DFT results

1. ordered Sc0.5Ga0.5N [P4/mmm]: SevenNet-l3i5 (machine-learned potential) compression modulus 208 GPa
2. epsilon-cobalt monosilicide: GFN1-xTB (tight binding) compression modulus 195 GPa; vs observed: bulk modulus 207 GPa
3. Ba2YTaO6 [Fm-3m]: DFT-PBEsol compression modulus 151 GPa; vs observed: bulk modulus 157 GPa (powder, synchrotron X-ray diffraction in a diamond anvil cell)
4. ScGaAl2N4 [P-42m]: PET-OMat-S (machine-learned potential) compression modulus 166 GPa
5. rutile germanium dioxide [P42/mnm]: rigid-ion Morse (force field) compression modulus 282 GPa; vs observed: bulk modulus 265 GPa (rutile type, K' fixed at 4, high-pressure X-ray diffraction)
6. Pb3SnSeTe3 [P4/mmm]: DFT (LDA) compression modulus 51 GPa
7. In7N4P3 [R3m]: PET-MAD-S 1.6 (machine-learned potential) compression modulus 95 GPa
8. Ga3SbAs2 [P3m1]: DFT (LDA) compression modulus 66 GPa
9. ordered Cd0.5Zn0.5Se [P3m1]: DFT-PBEsol compression modulus 56 GPa
10. Mg4HfSnSi2N8 [P1]: PET-OMat-S (machine-learned potential) compression modulus 140 GPa
11. InAl2P2Sb [P3m1]: r2SCAN+D3(BJ)-ATM compression modulus 71 GPa
12. TaRuAgCo [Pmmm]: PET-OMat-S (machine-learned potential) compression modulus 201 GPa
13. TaAs [P-6m2]: DFT-PBEsol compression modulus 188 GPa
14. ZnVO3 [Cmcm]: MACE-MPA-0 (machine-learned potential) compression modulus 108 GPa
15. TiBiCo2O6 [R3]: PET-OMat-S (machine-learned potential) compression modulus 139 GPa
16. YGaAl2O6 [R3]: SevenNet-0 (machine-learned potential) compression modulus 176 GPa
17. ordered HgSe0.5S0.5 [P-4m2]: PBEsol+D3(BJ) compression modulus 61 GPa
18. ordered Hf0.75Ti0.25O2 [P-43m]: MACE-MPA-0+D3(BJ) (machine-learned potential) compression modulus 231 GPa
19. ordered Ge0.125Si0.875 [P-43m]: DFT (LDA) compression modulus 94 GPa
20. Ti3Ru5 [Im-3m]: SevenNet-l3i5 (machine-learned potential) compression modulus 250 GPa
21. Cu2OSe [P-4m2]: DFT-PBE compression modulus 92 GPa
22. WZr2SnS8 [C2/m]: PET-OMAD-S (machine-learned potential) compression modulus 32 GPa
23. ordered InP0.25As0.75 [Cmmm]: GFN1-xTB (tight binding) compression modulus 96 GPa
24. NaCl-type aluminum arsenide: PBE+D3(BJ) compression modulus 90 GPa; vs observed: AlAs (zincblende, F-43m): bulk modulus 77 GPa
25. Lu2GaAlO6 [R3]: MACE-MPA-0 (machine-learned potential) compression modulus 150 GPa
26. VNiSi [F-43m]: PET-OMat-S (machine-learned potential) compression modulus 158 GPa
27. AuCu2Sn3 [P-3m1]: PET-OMat-S (machine-learned potential) compression modulus 75 GPa
28. Nb3WC2 [Cm]: PET-OMat-S (machine-learned potential) compression modulus 230 GPa
29. titanium [Im-3m]: SevenNet-0 (machine-learned potential) compression modulus 93 GPa; vs observed: bulk modulus 89.6 GPa (β, adiabatic, just above the α-β transformation temperature)
30. Ba3HfSn2O9 [P4/mmm]: SevenNet-l3i5 (machine-learned potential) compression modulus 146 GPa
31. gallium antimonide [P63/mmc]: DFT-PBEsol (remark: doubtful: differences from other cells or methods may come from unequal k-meshes, smearings or other settings) compression modulus 63 GPa; vs observed: GaSb (F-43m): bulk modulus 56 GPa (polycrystal, 298 K)
32. WMoAgAl5 [P4/mmm]: PET-MAD-S 1.6 (machine-learned potential) compression modulus 143 GPa